[PET-OMAD-S (machine-learned potential)] W₉Nb₂ (space group No. 12): isotropic shear modulus μ (Hill approximation) = 104.7 GPa, Young's modulus E in the Hill approximation = 277.9 GPa, ν (Hill average) = 0.327, polycrystalline P-wave velocity = 4.842 km/s, speed of sound (shear waves, polycrystal) = 2.455 km/s, Debye temperature Θ_D from the average sound velocity = 325.2 K
[r2SCAN meta-GGA] VRh₃ (space group No. 194): density = 11.09 g/cm^3, average nearest-neighbor distance ⟨d_NN⟩ = 2.644 Å, a-axis lattice constant = 5.387 Å, c-axis length = 4.287 Å, mean bond length between the Rh site and its 12 nearest neighbours = 2.671 Å
[r2SCAN+D3(BJ)] Hf3TiS8 (space group R-3m): effective mass of electrons = 0.62 m₀
[rev-vdW-DF2] TeOCl₄ (space group No. 87), with the lattice vectors of WOCl₄: isotropic shear modulus μ (Hill approximation) = 16.17 GPa, Young's modulus E in the Hill approximation = 40.32 GPa, ν (Hill average) = 0.247
[PBEsol+SOC] NbPSe (space group No. 129): density of states within about 0.2 eV of the Fermi energy = 0.548 states/eV per atom
[HSE06 hybrid DFT] BaPdC₂O₆ (space group No. 166): density of states within about 0.2 eV of the Fermi energy = 0.184 states/eV per atom
[DFT (PBEsol)] SnSi₄C₅ (space group No. 8): reciprocal of the direction-averaged inverse hole effective mass = 0.622 m₀
[PET-OMat-S (machine-learned potential)] HfCoGe (space group No. 62): atomic volume = 15.2 Å^3/atom
[PET-OMAD-S (machine-learned potential)] Nb₂Pt₃ (space group No. 139): E_f = -0.61 eV per atom
[HSE12s] LiTiPtGa (space group F-43m): onset of the high-absorption region (α ≥ 10/μm) = 2.197 eV, reflectance at 589 nm = 50.88 %, refractive index at 589 nm = 5.973, extinction coefficient k at 589 nm = 0.113, refractive index at 193 nm = 2.215, extinction coefficient k at 193 nm = 2.709
[TM] Fe5Pt4 (space group I4/mmm), spins alternating (001) planes (remark: doubtful: it includes the strain energy of another functional's geometry): total energy with respect to the ferromagnetically initialised solution = 85.59 meV per Fe atom
[r2SCAN+SOC] Ge₄Si₇C (space group No. 156), (0001) biaxial strain, ε = +1.5%: atomic volume = 19.8 Å^3/atom
[SOGGA] Mn₃Ir₄ (space group No. 139): net magnetization = 0.10 μ_B/atom
[DFT-LDA] SrNi₂P₂ (space group No. 139): density of states within about 0.2 eV of the Fermi energy = 0.633 states/eV per atom
[r2SCAN+D3(BJ)] C4H11NO2 (space group P21/c), at 4.5 GPa (remark: doubtful: two programs disagree under rVV10): reciprocal of the direction-averaged inverse hole effective mass = 1.460 m₀
[DFT (PBEsol)] W₅Mn (space group No. 65): atomic volume = 15.0 Å^3/atom
[HSE06 hybrid DFT] CeNi (space group No. 63): atomic volume = 19.9 Å^3/atom
[G0W0+BSE] NaCdPS4 (space group I-4): lowest direct exciton binding energy = 1.219 eV, E_X (lowest bright state) = 4.451 eV, refractive index n at 589 nm with electron-hole interaction = 2.107
[SevenNet-0 (machine-learned potential)] VMo2 (space group I4/mmm): E_f = -0.13 eV per atom
[DFT (PBEsol)] PuOs₂ (space group No. 227): elastic stiffness constant C44 = 46.03 GPa, maximum site-projected spin moment = 4.537 μ_B, ν (Hill average) = 0.426, polycrystalline P-wave velocity = 3.797 km/s, speed of sound (shear waves, polycrystal) = 1.361 km/s, Debye temperature Θ_D from the average sound velocity = 177.7 K
[HSE06 hybrid DFT] EuCa₂Sn₄ (space group No. 71): bulk modulus B = 37 GPa
[MEAM (force field)] Pt₇Cu (space group No. 225), (001) biaxial strain, ε = +3%: atomic volume = 15.0 Å^3/atom [experiment: unstrained Pt7Cu (Fm-3m): volume 14.77 Å³/atom (diffraction)]
[r2SCAN meta-GGA] NbFeGa₅ (space group No. 123): atomic volume = 15.2 Å^3/atom
[r2SCAN meta-GGA] Li₂SrCaMg₂Si₂N₆ (space group No. 5): atomic volume = 12.0 Å^3/atom